Computed values

hexagonal Sc(IO3)3 (space group P6_3) by r2SCAN → formation energy -0.99 eV per atom
tetragonal SrCoSi3 (space group I4mm), compare: mixture by PBEsol → volume in PBEsol 16.42 Å³ per atom, formation energy in PBEsol -0.505 eV per atom
orthorhombic PdSn4 (space group Ccce) by r2SCAN → formation energy -0.15 eV per atom; vs measured: formation enthalpy = -0.2798 eV/atom
CrB-type YSi (space group Cmcm) by PBEsol → phonon-limited resistivity at 300 K along the best direction 11.27 μΩ cm, ratio of the highest to the lowest resistivity by direction 5.97, phonon-limited resistivity at 77 K by Ziman's formula 2.60 μΩ cm, rise of the phonon-limited resistivity with temperature at 300 K 0.39 % per K, Drude lifetime of the electrons at 300 K 15.5 fs, plasma energy in PBEsol 3.72 eV
cubic Be3WN4 (space group P-43m) by r2SCAN → volume 8.9 Å³ per atom
AcOBr (space group P4/nmm) by PBEsol, of the electrons alone, at long wavelengths → refractive index 2.136, birefringence 0.029
orthorhombic Lu3Y2Ge3 (space group Amm2) by r2SCAN → magnetic moment 0.00 μB per atom
rhombohedral CaGeO3 (space group R-3) by HSE06 → computed band gap 5.82 eV
monoclinic Rb2BiCl3F2 (space group P2_1/m) by r2SCAN+rVV10 → magnetic moment 0.00 μB per atom
orthorhombic NdSb2 (space group Cmce) by r2SCAN+rVV10 → formation energy -0.97 eV per atom
Rb2CuSb (space group Cmcm) by HSE06 → volume 36.9 Å³ per atom
tetragonal Na2ZnGeS4 (space group I-4) by r2SCAN, of the electrons alone, at long wavelengths → refractive index 2.080, birefringence 0.001
hexagonal LiCaAl2Si2 (space group P6_3/mmc) by anisotropic Eliashberg theory in PBEsol → superconducting temperature by anisotropic Eliashberg theory 0.2 K
orthorhombic MgBeF4 (space group Cmcm) by PBEsol, harmonic → lowest optical phonon at Γ (negative if imaginary) by PBEsol 136 cm⁻¹, highest phonon at Γ without the LO shift by PBEsol 938 cm⁻¹, lowest phonon among the waves that double the cell (negative if imaginary) by PBEsol 88 cm⁻¹, most imaginary phonon (negative, or 0 if there is none) by PBEsol 0 cm⁻¹, top of the phonon spectrum by PBEsol 978 cm⁻¹, mean phonon frequency by PBEsol 382 cm⁻¹
FePd2H2 (space group I4/mmm) by r2SCAN → spin polarisation of the current, negative for the minority spin 0.0 %, lowest plasma frequency of any direction 2.55 eV, highest plasma frequency of any direction 4.70 eV, resistivity times mean free path 14.1 10⁻¹⁶ Ω m², resistivity times mean free path, along the best axis 10.8 10⁻¹⁶ Ω m², resistivity times mean free path, along the worst axis 36.1 10⁻¹⁶ Ω m²
orthorhombic KLi3Se2 (space group Pmn2_1) by r2SCAN+rVV10 → magnetic moment 0.00 μB per atom
Li2BaCd2Ge2 (space group R-3m) by r2SCAN → formation energy -0.47 eV per atom
CaTlP (space group P4/nmm) by r2SCAN+rVV10, for the best-conducting or the mean polarisation → energy of the lowest plasmon for the best-conducting or the mean polarisation 12.36 eV
monoclinic Cs4ZnGe3Cl12 (space group Cm) by r2SCAN+rVV10 → volume 30.0 Å³ per atom
Y4PtTe3 (space group Pm-3m), wavelength: 633, thickness: 10 by PBEsol, from the optical spectrum → plasma energy of the free electrons 3.63 eV
orthorhombic Ca2Si by r2SCAN → density 2.18 g/cm³, energy above competing phases -43 meV/atom, cohesive energy 3.49 eV/atom; vs measured: density = 2.12 g/cm³ (X-ray)
monoclinic SrTiSiO5 (space group C2/c) by r2SCAN → electronic permittivity 4.13, lowest optical vibration at Γ 71 cm⁻¹, highest vibration at Γ, with the longitudinal shift 983 cm⁻¹, mean frequency of the polar vibrations 78 cm⁻¹
tetragonal Mn2RuPt (space group P4/mmm) by PBE → magnetic moment 0.00 μB per atom
Na2AgSb (space group Cmcm) by r2SCAN+rVV10 → magnetic moment 0.00 μB per atom